Calculated properties

Cd₃Mg₃Sn₂Zn₄ [I4/mmm, #139] was studied in WC, where its density of states within about 0.4 eV of the Fermi energy equals 0.329 states/eV per atom.
Within r2SCAN+D4, Al₅AsN₂P₂ [I-4m2, #119] (under 6 GPa pressure) is found to have a calculated energy gap of 1.4 eV.
Within SevenNet-l3i5 (machine-learned potential), TlNbO4 [P2/c] is found to have a Voigt–Reuss–Hill shear modulus of 36.48 GPa, an isotropic Young's modulus in the Voigt–Reuss–Hill (VRH) scheme of 99.76 GPa, a Poisson's ratio (Voigt–Reuss–Hill average) of 0.367, a longitudinal sound speed in the polycrystalline material of 4.817 km s⁻¹, a polycrystalline shear wave velocity of 2.207 km s⁻¹ and a Debye temperature ΘD from the average sound velocity of 312.1 K.
Within r2SCAN, CoF₆Rh [R-3, #148] (remark: without LO-TO splitting) is found to have a highest phonon wavenumber at q = 0 (without LO–TO splitting) of 542 cm-1.
Within PBEsol, CN₂Ta₂Ti₄ [C2, #5] (remark: without LO-TO splitting) is found to have a highest phonon wavenumber at q = 0 (without LO–TO splitting) of 694 cm-1.
ordered Mg₀.₄Cd₀.₆O [I4/mmm, #139] was studied in MACE-MPA-0 (machine-learned potential), where its ΔHf equals -1.7 eV per atom.
Within r2SCAN, AgCd₂Sc [Fm-3m, #225] (-0.8% isotropic strain within the (111) plane) is found to have a density of states within about 0.2 eV of the Fermi energy of 0.419 states/eV per atom, a Fermi velocity averaged over the Fermi surface of 5.909 10⁵ m/s, an energy relative to the unstrained structure of 1.390 meV per atom and an average of the two in-plane principal stresses (tension taken as positive) of -1.458 GPa.
Within r2SCAN+rVV10, ZrPtS2Te2 [P3m1] is found to have a Voigt–Reuss–Hill shear modulus of 16.85 GPa, an isotropic Young's modulus in the Voigt–Reuss–Hill (VRH) scheme of 43.03 GPa, an elastic constant C11 of 101.6 GPa, an elastic constant C12 of 35.13 GPa, an elastic constant C13 of 11.35 GPa and an elastic constant C33 of 30.32 GPa.
Cl₄I₂Rb₂S [I4/mmm, #139] was studied in r2SCAN, where its calculated smallest valence-to-conduction band gap at the same k-point equals 1.199 eV.
ordered HgS₀.₅Se₀.₅ [P-4m2, #115] was studied in PET-MAD-S 1.6 (machine-learned potential), where its average volume per atom equals 28 Å³/atom.
Rb3KCu4O4 [Imm2] was studied in MACE-MPA-0 (machine-learned potential), where its polycrystalline shear wave velocity equals 1.622 km s⁻¹ and its Debye temperature ΘD from the average sound velocity equals 188.6 K.
Within GFN1-xTB (tight binding), Si₅Sn [I-4m2, #119] (under uniaxial strain of +2.4% in the [110] direction) is found to have an average volume per atom of 24 Å³/atom.
Within PBEsol, GeH₆Rb₂Si [Pm, #6] is found to have an average volume per atom of 18 Å³/atom.
CuPSSi [R3m, #160] was studied in HISS, where its calculated smallest valence-to-conduction band gap at the same k-point equals 2.221 eV.
CuLaMgZn [Imm2, #44] was studied in BEEF-vdW, where its density of states within about 0.4 eV of the Fermi energy equals 0.605 states/eV per atom.
Al₃Ir₂NiTi₃ [P-62m, #189] (+4.5% biaxial (0001) strain at constant perpendicular cell length) was studied in BEEF-vdW, where its density of states within about 0.2 eV of the Fermi energy equals 0.511 states/eV per atom, its energy relative to the unstrained structure equals 67.29 meV per atom and its average of the two in-plane principal stresses (tension taken as positive) equals 14.58 GPa.
Within rMS-RPBEl, L12 Ir₃Ta [Pm-3m, #221] (under 2 GPa pressure) is found to have a calculated energy gap of 0.0 eV.
Within DD-RSH-CAM, chalcopyrite CuGaSe₂ (uniaxial [100] strain of +1.6%, laterally clamped) is found to have a calculated smallest valence-to-conduction band gap at the same k-point of 1.709 eV. As measured, unstrained CuGaSe2 (chalcopyrite, I-42d) has a band gap of 1.7 eV (298 K).
Al₄Co [I4/m, #87] was studied in HSE06, where its density of states within about 0.2 eV of the Fermi energy equals 0.314 states/eV per atom.
Within r2SCAN+D3(BJ), Sb₂Se₂Te [R3m, #160] (under uniaxial strain of -2% in the [0001] direction) is found to have a unit cell dimension a of 4.129 Å, a lattice constant c of 28.94 Å, a calculated density of 6.168 g/cm³, an average distance from each atom to its closest neighbor of 2.903 Å, a shortest Se–neighbor distance in the first coordination shell of 2.813 Å and a longest Se bond length in the first coordination shell of 3.012 Å. Experiment gives unstrained Sb2Se2Te (R3m) a = 4.112, c = 29.495 Å (diffraction).
Within PBEsol, GeMgO₃SZn₂ [Pmm2, #25] is found to have a bulk modulus K of 62 GPa.
Within r2SCAN, Hg₂Pb₄S₃Se₃ [C2/m, #12] is found to have a ΔHf of -0.5 eV per atom.
Within LDA, Ag₂S₂Se₂SnZn [Fmm2, #42] (remark: without LO-TO splitting) is found to have a highest phonon wavenumber at q = 0 (without LO–TO splitting) of 309 cm-1.
low quartz (O₂Si) was studied in r2SCAN, where its average volume per atom equals 13 Å³/atom. When it is measured, the volume is 12.58 Å³/atom (diffraction).